Calculated properties

We ran GFN1-xTB (tight binding) on wurtzite CuCl (P63mc) and found that its mean atomic volume is 20.9 Å³/atom. In experiments on CuCl (P63mc), the volume is 21.25 Å³/atom (diffraction).
When tetragonal scheelite BiVO4 (I41/a symmetry prior to optimization) is calculated with MACE-MPA-0 (machine-learned potential), the mean atomic volume is 13.1 Å³/atom. In experiments on BiVO4 (Pbcn), the volume is 13.46 Å³/atom (diffraction).
When SnBi (Fm-3m) is calculated with r²SCAN, the mean atomic volume is 31.5 Å³/atom.
When trigonal GeSiCSn (P3m1) ([11-20] axis strained uniaxially by -1.6%) is calculated with PET-OMat-S (machine-learned potential), the mean atomic volume is 18.8 Å³/atom.
When SiC (P63/mmc) (-1% uniaxial strain along [11-20]) is calculated with PBE, the mean atomic volume is 8.4 Å³/atom. When unstrained SiC (24-layer polytype, R3m) is measured, the volume is 10.37 Å³/atom (diffraction).
We ran SevenNet-l3i5+D3(BJ) (machine-learned potential) on 2H-CuScO2 (P63/mmc) and found that its mean atomic volume is 12.7 Å³/atom. Experiment gives it a volume of 12.78 Å³/atom (200 K, diffraction).
We ran CHGNet 0.3.0 (machine-learned potential) on α-B (R-3m) ([1-100] axis strained uniaxially by -0.75%) and found that its mean atomic volume is 7.3 Å³/atom. Experiment gives unstrained B (R-3m) a volume of 7.32 Å³/atom (diffraction).
When monoclinic Ti2NbVO8 (Cm) (biaxially strained by +2% in the (001) plane) is calculated with PET-OMat-S+D3(BJ) (machine-learned potential), the mean atomic volume is 13.1 Å³/atom.
When Ag2CaSiO4 (I-42m) is calculated with PBEsol, the mean atomic volume is 13.2 Å³/atom.
We ran RPBE on tetragonal TiTaO4 (P-4m2) (at 12 GPa) and found that its mean atomic volume is 10.1 Å³/atom.
We ran PBEsol on trigonal CaCd2PSb (P3m1) and found that its mean atomic volume is 24.8 Å³/atom.
When niningerite (MgS) is calculated with AM05, the mean atomic volume is 17.4 Å³/atom. In experiments on it, the volume is 17.61 Å³/atom (diffraction).
When trigonal CdZrCSe (P3m1) is calculated with LDA, the mean atomic volume is 21.3 Å³/atom.
We ran PBE on rhombohedral Sb3Al4P4As3 (R3m) and found that its mean atomic volume is 24.5 Å³/atom.
We ran r²SCAN on tetragonal ZrAl (P4/mmm) ([001] axis strained uniaxially by +0.8%) and found that its mean atomic volume is 19.3 Å³/atom.
We ran PBE on monoclinic PtNiGe2 (P21/m) (biaxially strained by -0.5% in the (001) plane) and found that its mean atomic volume is 15.3 Å³/atom.
When hexagonal K2HgZnAs2 (P-6m2) is calculated with PET-OMat-S (machine-learned potential), the mean atomic volume is 29.9 Å³/atom.
When tetragonal Os2Si3 (P-4c2) is calculated with PET-OMat-S+D3(BJ) (machine-learned potential), the mean atomic volume is 13.9 Å³/atom. Measurements on it find a volume of 13.75 Å³/atom (diffraction).
We ran LDA on Sc2Ge2Te5 (P-3m1) (-1.6% biaxial strain in the (10-10) plane) and found that its mean atomic volume is 26.5 Å³/atom.
We ran PBE on hexagonal Ge3Si3N8 (P-6) ([0001] axis strained uniaxially by +1%) and found that its mean atomic volume is 11.8 Å³/atom.
When CoAl2O4 spinel is calculated with LDA (remark: not the ground state), the mean atomic volume is 9.2 Å³/atom.
When hexagonal MoSiC2 (P63mc) (at 6 GPa) is calculated with PET-OMAD-S (machine-learned potential), the mean atomic volume is 11.1 Å³/atom.
We ran PET-OMAD-S (machine-learned potential) on anticotunnite Li2S and found that its mean atomic volume is 14.0 Å³/atom. In experiments on Li2S (Fm-3m), the volume is 15.62 Å³/atom (diffraction).
When tetragonal ZrSe2 (I41/amd) is calculated with PBEsol, the mean atomic volume is 25.5 Å³/atom.
We ran r²SCAN on orthorhombic TiPtSi (Pnma) (biaxially strained by -1.2% in the (100) plane) and found that its mean atomic volume is 14.6 Å³/atom.
We ran PET-OMat-S (machine-learned potential) on orthorhombic Sn3Si5 (Cmm2) ([100] axis strained uniaxially by -1%) and found that its mean atomic volume is 25.5 Å³/atom.
When cubic In (Fm-3m) is calculated with r²SCAN, the mean atomic volume is 26.4 Å³/atom. When In (I4/mmm) is measured, the volume is 26.02 Å³/atom (diffraction).
When monoclinic SnSSe (Cm) (biaxially strained by -2% in the (001) plane) is calculated with PBE+D3(BJ), the mean atomic volume is 23.5 Å³/atom.
When Mn6SiSnC2 (P4/mmm) is calculated with PBEsol, the mean atomic volume is 10.8 Å³/atom.
We ran PBE on Fe2PtNi (P2/m) and found that its mean atomic volume is 12.8 Å³/atom.
When monoclinic HfZr4WN6 (Pm) is calculated with MACE-MPA-0 (machine-learned potential), the mean atomic volume is 11.8 Å³/atom.
We ran SCAN on SiGe (P63/mmc) and found that its mean atomic volume is 17.7 Å³/atom.